Calculated properties

r²SCAN run on VWO5 (vanadium tungsten oxide) (space group No. 25), +4.5% biaxial strain in the (001) plane finished: DOS within ~0.4 eV of E_F = 0.218 states/eV per atom, spin polarization around the Fermi energy = 55.06 %, largest atomic spin magnetic moment = 0.804 μB
r²SCAN run on ordered Mo0.5W0.5N (space group No. 156) finished: DOS within ~0.4 eV of E_F = 0.434 states/eV per atom
WC run on PbGe5 (lead germanide) (space group No. 12), -1.5% uniaxial strain along [100] finished: DOS within ~0.4 eV of E_F = 0.190 states/eV per atom, uniaxial stress (+ tensile, − compressive) = -1.230 GPa
PBE run on CoNiSi4 (cobalt nickel silicide) (space group No. 166), +2% biaxial strain in the (10-10) plane finished: DOS within ~0.4 eV of E_F = 0.238 states/eV per atom, energy relative to the unstrained structure = 8.715 meV/atom, mean in-plane stress σ_∥ (positive = tensile) = 5.125 GPa
LDA run on MoNbN2 (space group P3m1), at 10 GPa finished: DOS within ~0.4 eV of E_F = 0.573 states/eV per atom
PBEsol run on CuAlSiSe4 (space group No. 40) (remark: doubtful) finished: DOS within ~0.4 eV of E_F = 0.285 states/eV per atom
WC run on rutile-type tungsten(IV) oxide (remark: doubtful) finished: DOS within ~0.4 eV of E_F = 0.260 states/eV per atom
PBE run on W2SeS6O3 (space group Cmmm) finished: DOS within ~0.4 eV of E_F = 0.576 states/eV per atom
PBE run on rhombohedral elemental bismuth (space group No. 166) (remark: doubtful) finished: DOS within ~0.4 eV of E_F = 0.191 states/eV per atom
PBEsol run on TaW3S4Se4 (space group No. 156) (remark: doubtful) finished: DOS within ~0.4 eV of E_F = 0.192 states/eV per atom
r²SCAN run on LiW2O4 (space group Fd-3m) finished: DOS within ~0.4 eV of E_F = 0.383 states/eV per atom
PBE run on La2Ag3Pd3Al4 (space group Amm2) finished: DOS within ~0.4 eV of E_F = 0.539 states/eV per atom
PBEsol run on SnPb5C4Ge2 (space group P3m1) finished: DOS within ~0.4 eV of E_F = 0.241 states/eV per atom
PBE+D3(BJ) run on AlB3Sb4 (space group No. 12) finished: DOS within ~0.4 eV of E_F = 0.240 states/eV per atom
r2SCAN+D3(BJ) run on Sn4S3Se4Te (space group No. 156) finished: DOS within ~0.4 eV of E_F = 0.112 states/eV per atom
PBE run on WMoS6 (space group Pmma) finished: DOS within ~0.4 eV of E_F = 0.281 states/eV per atom
PBEsol run on FeSe (iron monoselenide) (space group No. 194), spins alternating (10-10) planes finished: DOS within ~0.4 eV of E_F = 1.050 states/eV per atom, largest atomic spin magnetic moment = 2.178 μB, energy relative to the ferromagnetically initialized state = -17.19 meV per Fe atom
LDA run on TiRuO4 (titanium ruthenium oxide) (space group No. 113), +1% biaxial strain in the (100) plane, other dimensions held finished: DOS within ~0.4 eV of E_F = 0.497 states/eV per atom, energy relative to the unstrained structure = 3.727 meV/atom, mean in-plane stress σ_∥ (positive = tensile) = 5.549 GPa
LDA run on Ga2NAs (space group Cm), +1% biaxial strain in the (001) plane finished: DOS within ~0.4 eV of E_F = 0.069 states/eV per atom
PBE run on TiVO4 (titanium vanadium oxide) (space group No. 109), +2.25% biaxial strain in the (001) plane finished: DOS within ~0.4 eV of E_F = 0.338 states/eV per atom, spin polarization around the Fermi energy = 92.71 %, largest atomic spin magnetic moment = 0.750 μB
PBE run on MoRe3S4Te4 (space group No. 160), -3% biaxial strain in the (0001) plane finished: DOS within ~0.4 eV of E_F = 0.229 states/eV per atom, energy relative to the unstrained structure = 18.11 meV/atom, mean in-plane stress σ_∥ (positive = tensile) = -4.493 GPa
PBEsol run on Ga4Al3N4Sb3 (space group No. 8) finished: DOS within ~0.4 eV of E_F = 0.175 states/eV per atom
r²SCAN run on IrNi3Si8 (iridium nickel silicide) (space group No. 166), +2.4% biaxial strain in the (0001) plane finished: DOS within ~0.4 eV of E_F = 0.243 states/eV per atom, energy relative to the unstrained structure = 15.23 meV/atom, mean in-plane stress σ_∥ (positive = tensile) = 7.407 GPa
PBEsol run on Cu2CoSnSe4 (copper cobalt tin selenide) (space group No. 42), +3% uniaxial strain along [001], other dimensions held finished: DOS within ~0.4 eV of E_F = 0.496 states/eV per atom, largest atomic spin magnetic moment = 1.851 μB, energy relative to the unstrained structure = 4.819 meV/atom, uniaxial stress (+ tensile, − compressive) = 2.413 GPa
PBE run on spinel ZnNi2O4, +2.4% biaxial strain in the (111) plane finished: DOS within ~0.4 eV of E_F = 0.515 states/eV per atom, largest atomic spin magnetic moment = 0.934 μB, energy relative to the unstrained structure = 9.680 meV/atom, mean in-plane stress σ_∥ (positive = tensile) = 6.643 GPa
PBEsol run on orthorhombic lanthanum vanadium trioxide, no spin finished: DOS within ~0.4 eV of E_F = 0.672 states/eV per atom
r2SCAN+rVV10 run on HfCo3 intermetallic (space group No. 166) finished: DOS within ~0.4 eV of E_F = 0.851 states/eV per atom, spin polarization around the Fermi energy = -75.74 %, largest atomic spin magnetic moment = 1.477 μB
PBEsol run on MgAl intermetallic (space group No. 74) finished: DOS within ~0.4 eV of E_F = 0.419 states/eV per atom
r²SCAN run on ZnCdPbO3 (zinc cadmium lead oxide) (space group No. 99) finished: DOS within ~0.4 eV of E_F = 0.044 states/eV per atom
r2SCAN+rVV10 run on FeO (iron monoxide) (space group No. 119) finished: DOS within ~0.4 eV of E_F = 0.524 states/eV per atom, largest atomic spin magnetic moment = 2.842 μB; vs lab value: FeO (Fm-3m): ordered moment 4.03 μB (for Fe, for the composition Fe₀.₉₉O, at 8 K, by neutron diffraction, on a powder)
r2SCAN+rVV10 run on InBN2 (space group No. 155), at 12 GPa finished: DOS within ~0.4 eV of E_F = 0.102 states/eV per atom
LDA run on Zn6B2C3O3 (space group No. 25), at 6 GPa finished: DOS within ~0.4 eV of E_F = 0.190 states/eV per atom